Calculated properties

BLYP predicts that ordered Ba0.5Ca0.5Al2O4 (space group Pm) (remark: doubtful) has a hole effective mass mh* harmonically averaged over directions of 2.768 m_0.
GGA-PBEsol predicts that Rb2CdFCl3 (space group Immm) has a hole effective mass mh* harmonically averaged over directions of 1.046 m_0, a Hill shear modulus of 10.24 GPa, a Young's modulus (Voigt–Reuss–Hill average) of 27.19 GPa, a Poisson's ratio νH in the Hill approximation of 0.328 and an isotropic aggregate VP of 3.336 km/s.
rev-vdW-DF2 gives Zr2SOH2Br2 (space group Pm) a hole effective mass mh* harmonically averaged over directions of 0.997 m_0 and a mixing energy relative to ZrSHBr and ZrOHBr in the R3m structure of 10.40 meV atom⁻¹.
GGA-PBEsol predicts that the cesium titanium telluride CsTiTe2 (space group C2/c) (remark: doubtful: the gap is so narrow that the bands may be inverted) has a hole effective mass mh* harmonically averaged over directions of 2.927 m_0.
optB88-vdW gives a two-dimensional structure of SbAt3 (space group R-3) (thickness 1 layer) a hole effective mass mh* harmonically averaged over directions of 1.124 m_0.
r²SCAN predicts that TiSnPtSe6 (space group P312) has a hole effective mass mh* harmonically averaged over directions of 0.600 m_0.
TASK gives CdZnHg2Se3Te (space group Cm) a hole effective mass mh* harmonically averaged over directions of 0.201 m_0.
HISS predicts that Cu2MnSiS4 (space group I-42m) has a hole effective mass mh* harmonically averaged over directions of 0.524 m_0 and a highest spin magnetic moment among all atomic sites of 4.432 μ_B. When Cu2MnSiS4 (Pmn21) is measured, the ordered moment is 4.1 μB (for Mn, 2 K, neutron powder diffraction).
GGA-PBEsol gives KNaMnH6 (space group F-43m) (remark: doubtful) a hole effective mass mh* harmonically averaged over directions of 1.430 m_0.
rVV10 predicts that a sheet of SnGeSe2 (space group P21/c) (1 layer) (remark: doubtful: it relaxed to a cell whose proportions differ from the given one's by over 8%) has a hole effective mass mh* harmonically averaged over directions of 0.216 m_0.
r²SCAN gives Os2Sb2TeS (space group P-1) a hole effective mass mh* harmonically averaged over directions of 0.641 m_0 and a mixing energy relative to OsSbTe and OsSbS in the P21/c structure of 59.44 meV atom⁻¹.
GGA-PBEsol gives Cd3Zn3S2Te2Se2 (space group Pm) a hole effective mass mh* harmonically averaged over directions of 0.175 m_0 and a mixing energy relative to Cd3Zn3S2Se4 and Cd3Zn3S2Te4 in the Pm structure of 0.009 meV atom⁻¹.